Calculated properties

crystal & symmetry & system & functional & remark & result & experiment \\
\hline
NiCu3Al4 & P4/mmm & under biaxial strain of -1.5% in the (110) plane & PET-OMat-S (machine-learned potential) & - & V/N 13 Å³/atom & - \\
ordered Mg0.5Zn0.5Se & P3m1 & under biaxial strain of +0.8% in the (0001) plane & PBE0@PBE & - & calculated band gap 3.3 eV & - \\
VMn7C2 & P4/mmm & - & PBEsol & doubtful: it includes the strain energy of another functional's geometry & formation enthalpy 0.0 eV/atom & - \\
Hf2TaSe6 & P-3m1 & +2.25% shear strain between [11-20] and [1-100] & rev-vdW-DF2 & - & mean distance to the closest neighbouring atom 2.643 Å; shortest bond length from Ta to its first coordination sphere 2.631 Å; longest Ta–neighbour distance in the first coordination sphere 2.645 Å & - \\
ordered Ga0.5In0.25Al0.25P & P3m1 & P3m1 chemical order, 20% hetero-pairs & PBE+D4 & doubtful: it includes the strain energy of another functional's geometry & energy measured from that of the P3m1 ordering with an unlike-pair fraction of 40% -2.718 meV/atom & - \\
NiSi2 & Fm-3m & uniaxial strain ε = -2% along [111] & GFN1-xTB (tight binding) & - & wavenumber of the lowest-lying optical phonon at the Brillouin zone centre (negative if imaginary) 174.0 cm^-1 & - \\
Heusler Ni2MnSn & Fm-3m & - & AM05 & - & DOS near E_F (about ±0.2 eV) 0.646 states/eV per atom; mean carrier speed at the Fermi energy 4.364 10⁵ m/s; spin polarization around the Fermi energy -25.93 %; largest on-site spin moment 3.406 μ_B & - \\
SnGeO4 & P2/c & -1.2% biaxial strain in the (100) plane & r²SCAN & - & E(ε) − E(0) 3.354 meV/atom; average in-plane stress (tensile positive) -4.324 GPa & - \\
B1 AlAs & - & - & r²SCAN & - & V/N 18 Å³/atom & AlAs (F-43m): volume = 22.67 Å³/atom (diffraction) \\
Co2Ge & Pnma & uniaxial strain ε = -0.75% along [100] & PBE & - & longest Co–neighbour distance in the first coordination sphere 2.757 Å; mean strain normal to the load axis 0.188 % & - \\
Na4CuPdF8 & P-1 & - & r²SCAN+rVV10 & - & largest on-site spin moment 0.764 μ_B & - \\
ε-Fe & - & under biaxial strain of +0.5% in the (0001) plane & MEAM (force field) & without LO-TO splitting & top zone-centre optical mode 258 cm^-1 & - \\
Fe3Co4PtPd4 & Pmm2 & -2.25% biaxial strain in the (010) plane & EAM (force field) & - & V/N 13 Å³/atom & - \\
Zn3InGaO6 & R3m & - & BLYP & - & calculated band gap 1.1 eV & Zn3InGaO6 (amorphous): optical gap = 2.95 eV (298 K, nominal target composition, film Zn content differs, Tauc plot) \\
ScInAl2N4 & P3m1 & - & rSCAN & - & calculated minimum direct band gap 2.149 eV & - \\
NaCuSc2Te4 & P4/mmm & - & PET-OMAD-S (machine-learned potential) & - & bulk modulus B_0 56 GPa & - \\
Hf3CoRu2B3 & Amm2 & under biaxial strain of +2% in the (100) plane, other dimensions fixed & PBE & doubtful: the average over energy may be far from the value at the Fermi level itself, and can even change the other way & DOS near E_F (about ±0.2 eV) 0.249 states/eV per atom & - \\
AgZn & P4/mmm & - & PBE & - & DOS near E_F (about ±0.2 eV) 0.234 states/eV per atom; mean carrier speed at the Fermi energy 14.69 10⁵ m/s & - \\
ordered Cd0.5Zn0.5Br2 & - & two-dimensional crystal & HSEsol & - & calculated minimum direct band gap 4.652 eV & - \\
Ti3O5 & C2/m & under biaxial strain of +1% in the (100) plane, other dimensions fixed & PBE & - & DOS near E_F (about ±0.4 eV) 0.422 states/eV per atom & - \\
AuSbS2 & C2/m & pressure: 0.5 GPa & PBE & - & density of states at the Fermi level 0.227 states/eV per atom; mean carrier speed at the Fermi energy 7.873 10⁵ m/s & - \\
Sn3S2Se4 & R3 & - & PET-MAD-S 1.6+D3(BJ) (machine-learned potential) & - & bulk modulus B_0 38 GPa & - \\
ZrW3TiC5 & R3m & under biaxial strain of +2.4% in the (0001) plane & SevenNet-0 (machine-learned potential) & - & V/N 11 Å³/atom & - \\
Ni3AgCu2Sn2 & Cmmm & - & PBEsol & - & DOS near E_F (about ±0.4 eV) 0.519 states/eV per atom & - \\
CsCl-type LiPd & - & - & PBE & doubtful & ρ 7.036 g/cm3 & - \\
InGa4AlAs6 & Cm & - & GFN1-xTB (tight binding) & - & wavenumber of the lowest-lying optical phonon at the Brillouin zone centre (negative if imaginary) 26.58 cm^-1 & - \\
MnCo3 & P4/mmm & - & MEAM (force field) & without LO-TO splitting & top zone-centre optical mode 248 cm^-1 & - \\
Te & Pm-3m & under biaxial strain of +2% in the (001) plane & rSCAN & - & V/N 33 Å³/atom & unstrained Te (P3121): volume = 34.00 Å³/atom (diffraction) \\
SiGe5N8 & Pm & -2.4% biaxial strain in the (001) plane & CHGNet 0.3.0 (machine-learned potential) & - & V/N 12 Å³/atom & - \\
Hf3W5N8 & Pmm2 & with the lattice vectors of Hf3Nb5N8 & PBEsol & - & mean distance to the closest neighbouring atom 2.175 Å; mean bond length between the W site and its 6 nearest neighbours 2.182 Å & - \\
Sc3InN4 & C2/m & C2/m order with 46% unlike pairs & PBE & - & energy measured from that of the C2/m ordering with an unlike-pair fraction of 42% 7.841 meV/atom & - \\
2H-WSe2 & P63/mmc & - & r²SCAN+rVV10 & - & V/N 21 Å³/atom & volume = 20.15 Å³/atom (diffraction) \\